DFT results

B3LYP run on strontium boride (SrB₆) in No. 221 finished: formation energy = -0.53 eV/atom; vs expt.: formation enthalpy = -50.4 kcal/mol (298 K)
HSE06+D3 run on YGa₂ in No. 191 finished: formation energy = -0.82 eV/atom; vs expt.: formation enthalpy = -204 kJ/mol, or -0.706 eV per atom (give or take 0.024, by direct synthesis calorimetry)
MS2 run on Y₅Pb₃ in No. 193 finished: formation energy = -0.69 eV/atom; vs expt.: formation enthalpy = -535.2 kJ/mol, or -0.6934 eV/atom (direct isoperibol calorimetry)
r2SCAN+D4 run on BaMn2As2 in I4/mmm finished: formation energy = -0.99 eV/atom
RPBE run on scheelite-type calcium tungsten oxide finished: formation energy = -2.52 eV/atom; vs expt.: formation enthalpy = -1624 kJ/mol, or -2.8053 eV/atom (298 K)
r2SCAN+rVV10, corrected for spin-orbit coupling run on wittichenite BiCu₃S₃ finished: formation energy = -0.26 eV/atom; vs expt.: formation enthalpy = -210 kJ/mol (at 298 K, by electromotive force measurements)
AM05 run on NaB₁₅ in No. 74 finished: formation energy = -0.03 eV/atom
r2SCAN+D3 run on Sr2Co2O5 in Ima2 finished: formation energy = -2.14 eV/atom
r2SCAN+rVV10 run on Zr₂Ag in No. 139 finished: formation energy = -0.10 eV/atom
r2SCAN+rVV10 run on L12 TaRh₃ finished: formation energy = -0.65 eV/atom
LAK run on Cr3Si in Pm-3n finished: formation energy = -0.01 eV/atom; vs expt.: formation enthalpy = -141.5 kJ/mol (298 K)
revPBE+D3 run on lithium nitrate (LiNO₃) in No. 167 finished: formation energy = -0.95 eV/atom; vs expt.: formation enthalpy = -482.9 kJ/mol (298.15 K, National Bureau of Standards evaluation of thermochemical measurements)